{"compound": "ReF4", "space_group": "Cmce", "method": "r2SCAN+rVV10", "ρ [g/cc]": 7.03, "cohesive energy Ec [eV atom⁻¹]": 4.48, "observed": "ReF4 (phase not stated): density 7.49 g/cm³"}
{"compound": "Na2NiFe2O5", "space_group": "C2/m", "method": "r2SCAN+U", "ρ [g/cc]": 4.85, "energy above the convex hull of competing phases [meV/atom]": 49}
{"compound": "Fe3GeO6", "space_group": "C2", "method": "r2SCAN+U", "ρ [g/cc]": 5.13, "energy above the convex hull of competing phases [meV/atom]": 51, "electronic density of states at the Fermi level N(EF) [per eV per atom]": 0.10}
{"compound": "cubic perovskite BaRuO3", "system": "spin-unpolarized", "method": "r2SCAN", "ρ [g/cc]": 7.44, "cohesive energy Ec [eV atom⁻¹]": 5.33, "electronic density of states at the Fermi level N(EF) [per eV per atom]": 1.194}
{"compound": "LaPtGe3", "space_group": "I4mm", "method": "r2SCAN", "net magnetization [μ_B/atom]": 0.00}
{"compound": "BaRu4Si2B2", "space_group": "P-4", "method": "PBE", "heat of formation [eV atom⁻¹]": -0.37}
{"compound": "CoVO4", "space_group": "C2", "method": "r2SCAN+U", "theoretical direct band gap [eV]": 1.55}
{"compound": "Ba2NiWO6", "space_group": "R-3m", "method": "r2SCAN", "volume [Å³ per atom]": 13.7, "observed": "Ba2NiWO6 (Fm-3m): volume 13.12 Å³/atom (diffraction)"}
{"compound": "AcCuGe", "space_group": "P6_3/mmc", "method": "r2SCAN", "net magnetization [μ_B/atom]": 0.00}
{"compound": "NaBrF4", "space_group": "I4/mcm", "method": "r2SCAN", "rigidity modulus [GPa]": 17.1, "Young's modulus of elasticity [GPa]": 44}
{"compound": "Ti4MoAl3", "space_group": "Im-3m", "method": "PBE", "volume [Å³ per atom]": 16.1}
{"compound": "behierite (TaBO4)", "method": "PBEsol", "net magnetization [μ_B/atom]": 0.00}
{"compound": "TlAgF4", "space_group": "I-4m2", "method": "HSE06", "theoretical VBM–CBM gap [eV]": 1.63}
{"compound": "LaPt2B", "space_group": "P6222", "method": "r2SCAN", "rigidity modulus [GPa]": 35, "Young's modulus of elasticity [GPa]": 97}
{"compound": "YNi6Sn2", "space_group": "P6mm", "method": "r2SCAN", "heat of formation [eV atom⁻¹]": -0.26}
{"compound": "LiAl(SO4)2", "space_group": "P-4", "method": "r2SCAN", "volume [Å³ per atom]": 14.6}
{"compound": "RbNaCrO4", "space_group": "Cc", "method": "r2SCAN", "K0 [GPa]": 24}
{"compound": "LiDyS2", "space_group": "R-3m", "method": "r2SCAN+rVV10", "ρ [g/cc]": 4.84, "energy above the convex hull of competing phases [meV/atom]": -52}
{"compound": "PH2F3", "space_group": "P1", "method": "HSE06", "theoretical VBM–CBM gap [eV]": 7.96}
{"compound": "Cd2Si2SbAs3", "space_group": "C2", "method": "HSE06", "theoretical direct band gap [eV]": 1.12}
{"compound": "BaSr2Cl6", "space_group": "I4/mmm", "method": "r2SCAN", "volume [Å³ per atom]": 30.0}
{"compound": "CuO", "space_group": "I4/mmm", "system": "no spin", "method": "PBE", "ρ [g/cc]": 5.56, "cohesive energy Ec [eV atom⁻¹]": 3.73, "electronic density of states at the Fermi level N(EF) [per eV per atom]": 0.66, "observed": "CuO (C2/c): cohesive energy 744.8 kJ/mol (298.15 K, atomisation enthalpy at 298 K); CuO (tenorite, C2/c): density 6.4 g/cm³"}
{"compound": "K2TlSb", "space_group": "Fm-3m", "method": "r2SCAN+rVV10", "volume [Å³ per atom]": 34.2}
{"compound": "Zr2Ti7O9", "space_group": "P-62m", "method": "PBE", "volume [Å³ per atom]": 11.1}